How well do first-principles methods describe InGeTe3 (R-3)?

### Lattice constant c
| source | value | notes |
|---|---|---|
| HSE06+D3 | 21.87 Å | calculated |
| r2SCAN+D3(BJ) | 21.62 Å | calculated |
| measured | 21.206 Å | single crystal |

### Mean speed of sound
| source | value | notes |
|---|---|---|
| r2SCAN+rVV10 | 1.77 km/s | calculated |
| measured | 1.891 km/s | polycrystal, Debye average of longitudinal and transverse speeds |
| measured | 1.615 km/s | polycrystal, Debye average of longitudinal and transverse speeds |

### Longitudinal speed of sound
| source | value | notes |
|---|---|---|
| r2SCAN+rVV10 | 2.81 km/s | calculated |
| measured | 2.573 km/s | polycrystal |
| measured | 2.842 km/s | polycrystal |

### Transverse speed of sound
| source | value | notes |
|---|---|---|
| r2SCAN+rVV10 | 1.6 km/s | calculated |
| measured | 1.709 km/s | polycrystal |
| measured | 1.452 km/s | polycrystal |

### Lattice thermal conductivity at 300 K
| source | value | notes |
|---|---|---|
| Boltzmann equation in r2SCAN+rVV10 | 1.75 W/(m K) | calculated |
| r2SCAN+rVV10 | 1.7 W/(m K) | calculated |
| measured | 0.78 W/(m K) | thermal conductivity, polycrystal, 295 K, laser flash with Dulong-Petit heat capacity |
| measured | 1.083 W/(m K) | thermal conductivity, polycrystal, 300 K, less the electrons' part, total conductivity less the Wiedemann-Franz electronic part |

### Lattice constant a
| source | value | notes |
|---|---|---|
| r2SCAN+D3(BJ) | 7.144 Å | calculated |
| HSE06+D3 | 7.119 Å | calculated |
| measured | 7.086 Å | single crystal |
| measured | 7.086 Å | single crystal, 293 K, single-crystal X-ray diffraction |